Calculated properties

Task: estimate the PBE0 result for NbK3O8 (space group I-42m).
Answer: computed widest gap near the Fermi level 5.334 eV and computed gap between filled and empty levels 5.334 eV

Q: What does r²SCAN give for F substituting for O (site 3 of 8) in MgZn7O8 (space group Pm) (1 in 16)?
A: The computed widest gap near the Fermi level is 1.368 eV and the computed gap between filled and empty levels is 0.000 eV.

Q: What does HSE06@PBE give for Te_Se in a sheet of Ga2AlIn3S3Se3 (1 out of 9)?
A: The computed widest gap near the Fermi level is 2.097 eV and the computed gap between filled and empty levels is 2.097 eV.

Q: What does HSE06@PBE give for anatase-type SnO2 (space group I41/amd)?
A: The computed widest gap near the Fermi level is 2.921 eV and the computed gap between filled and empty levels is 2.921 eV.
Experimentally, SnO2 (P42/mnm) has a band gap of 3.6 eV (bulk).

Q: What does HSE06 give for Va_P⁰ (next to 4 Al) in ordered In0.5Al0.5P (space group P-4m2) (32 atoms per supercell) (remark: doubtful)?
A: The computed widest gap near the Fermi level is 0.874 eV and the net spin moment of the cell is 1 μB.
Measurements on In0.5Al0.5P (alloy, F-43m) find a smallest direct gap of 2.61 eV (film, 6e+17 carriers per cm³, p-type cladding layer in laser structure, photoreflectance).

Q: What does r²SCAN give for N_C in CaC2-II (6.25% N-doped)?
A: The computed widest gap near the Fermi level is 1.974 eV and the computed gap between filled and empty levels is 0.000 eV.

Task: estimate the GGA-PBEsol result for ordered Cd0.125Mg0.875S0.75Te0.25 (space group P3m1).
Answer: computed widest gap near the Fermi level 0.696 eV and computed gap between filled and empty levels 0.696 eV

Q: What does HSE06@PBE give for ordered SnS1.5Se0.5 (space group Ima2)?
A: The computed widest gap near the Fermi level is 1.515 eV and the computed gap between filled and empty levels is 1.515 eV.

Task: estimate the r2SCAN+rVV10 result for GeSb2Te4 (space group R3m).
Answer: computed widest gap near the Fermi level 0.266 eV and computed gap between filled and empty levels 0.266 eV

Task: estimate the HSE06@PBE result for ordered Hf0.5Zr0.5O2 (space group I-4m2).
Answer: computed widest gap near the Fermi level 6.027 eV and computed gap between filled and empty levels 6.027 eV

Task: estimate the GGA-PBE result for ordered In0.25Ga0.5Al0.25Sb (space group Pmm2) (-1.6% biaxial strain in the (001) plane, {001} in the parent tetragonal cell).
Answer: computed widest gap near the Fermi level 0.373 eV and computed gap between filled and empty levels 0.373 eV

Task: estimate the HSE06 result for Ge_Si⁰ (site 4 of 4) in ordered Si0.5Ge0.5 (space group P3m1) (32 atoms per supercell).
Answer: computed widest gap near the Fermi level 0.861 eV and computed gap between filled and empty levels 0.861 eV
Measurements on Si0.5Ge0.5 (alloy, amorphous) find an optical gap of 1.45 eV (film, hydrogenated a-Si,Ge:H, about 50 at.% Ge, glow discharge, Tauc plot).

Q: What does r2SCAN0 give for CdHgSe2 (space group P3m1)?
A: The computed widest gap near the Fermi level is 1.522 eV and the computed gap between filled and empty levels is 1.522 eV.

Task: estimate the PBE0 result for a neutral Cd-on-Mg antisite (site 3 of 4) in Mg4CdSe5 (space group Cm) (30-atom cell).
Answer: computed widest gap near the Fermi level 3.316 eV and computed gap between filled and empty levels 3.316 eV

Q: What does PW91 give for Ge_In (site 2 of 2) in GaIn2P3 (space group P3m1) (1 out of 8)?
A: The computed widest gap near the Fermi level is 0.332 eV and the computed gap between filled and empty levels is 0.000 eV.

Q: What does r²SCAN give for Sn_Si in chalcopyrite MgSiAs2 (1 out of 8)?
A: The computed widest gap near the Fermi level is 1.571 eV and the computed gap between filled and empty levels is 1.571 eV.
Measurements on undoped MgSiAs2 (I-42d) find a band gap of 1.83 eV.